compound	symmetry	system	experimental value	functional	remark	result
TaLi₇O₆	R3, #146	shear strain of +2.25% between the [0001] and [112̄0] directions	-	DFT (LDA)	-	calculated smallest direct gap 4.740 eV
GaIn₄N₅	I4/m, #87	under uniaxial strain of +1.6% in the [100] direction, other dimensions fixed	Ga0.2In0.8N (alloy, P63mc): band gap = 0.98 eV (film, 10 K, photoluminescence)	DFT-r2SCAN	-	calculated smallest direct gap 1.251 eV
Sc₂Mg₂O₅	P6₃/mmc, #194	under uniaxial strain of -4.5% in the [11̄00] direction, other dimensions fixed	-	DFT-HSE06	-	calculated smallest direct gap 5.227 eV; energy relative to the unstrained cell 21.18 meV/atom; uniaxial stress, positive in tension -12.27 GPa
BeAs2	P21/c	at 5 GPa	-	DFT-HSE06	-	calculated smallest direct gap 1.448 eV; hole mass (harmonic mean over directions) 0.308 m_e
C₈O₄Te₂	Pnnm, #58	under biaxial strain of +3% in the (001) plane, other dimensions fixed	-	DSH	-	calculated smallest direct gap 2.967 eV
Cu5PS4Cl2	Amm2	-	-	DFT-PBEsol	-	calculated smallest direct gap 1.288 eV
ZrSn₃S₄Se₄	P2/m, #10	-	-	rev-vdW-DF2	doubtful: the gap is so narrow that the bands may be crossed or inverted	calculated smallest direct gap 0.454 eV
HfZr₂S₂Se₄	P3m1, #156	biaxially strained by -0.75% in the (0001) plane	-	PBEsol0	-	calculated smallest direct gap 2.318 eV; median energy of the optical transitions 5.396 eV
C₆H₁₀O₆	C2, #5	at 6 GPa	-	r2SCAN+D4	-	calculated smallest direct gap 4.415 eV
ZnSiO3	Pnma	on the lattice of ZnGeO3	-	DFT-HSE06	-	calculated smallest direct gap 4.411 eV; median energy of the optical transitions 12.41 eV
Cd₄Mg₂Se₄TeS	Cm, #8	-	-	DFT-r2SCAN	-	calculated smallest direct gap 1.567 eV
Cs2NiTeO6	P-3m1	on the lattice of Cs2PdTeO6	-	DFT-HSE06	-	calculated smallest direct gap 2.942 eV
Pb₂GeBr₆	R3̄m, #166	-	-	DFT-HSE06	-	calculated smallest direct gap 2.885 eV
TiHf₂SiO₈	Cmm2, #35	biaxially strained by -1% in the (001) plane	-	DFT-HSE06	-	calculated smallest direct gap 3.785 eV
CsSbTe₂	R3m, #160	shear strain of +2.4% between the [0001] and [112̄0] directions	-	DFT (LDA)	-	calculated smallest direct gap 1.142 eV
HfS₂O₆	P3̄m1, #164	-	-	rev-vdW-DF2	-	calculated smallest direct gap 4.375 eV